Computed values

PBEsol gives NbNaO2S in P4/mmm (at 5 GPa) (remark: doubtful) a reciprocal of the direction-averaged inverse hole effective mass of 0.392 m₀.
PET-OMAD-S (machine-learned potential) predicts that IrCu3Al8 in C222 has a lowest Γ-point phonon frequency excluding acoustic modes (imaginary reported as negative) of 59.86 cm-1.
PBE gives Ge2Sc2S5 in P-3m1 a CBM effective mass of 0.38 m₀.
PBE predicts that ordered In0.75Al0.25N in Cm has a calculated band gap Eg of 0.39 eV.
PBEsol gives KTiHf2O6 in Amm2 a ΔHf of -2.97 eV atom⁻¹.
Experiment gives unstrained TiO2 (P42/mnm) a volume of 10.41 Å³/atom (diffraction). LDA predicts that rutile TiO2 (+2% uniaxial strain along [001]) has a volume of 10.1 Å3/atom.
PBE+U predicts that V4Pb2O9F2 in C2/m has a volume of 12.6 Å3/atom.
PBEsol predicts that Ti2Ni in Fm-3m (remark: without LO-TO splitting) has an ω_max(Γ) of 259 cm-1.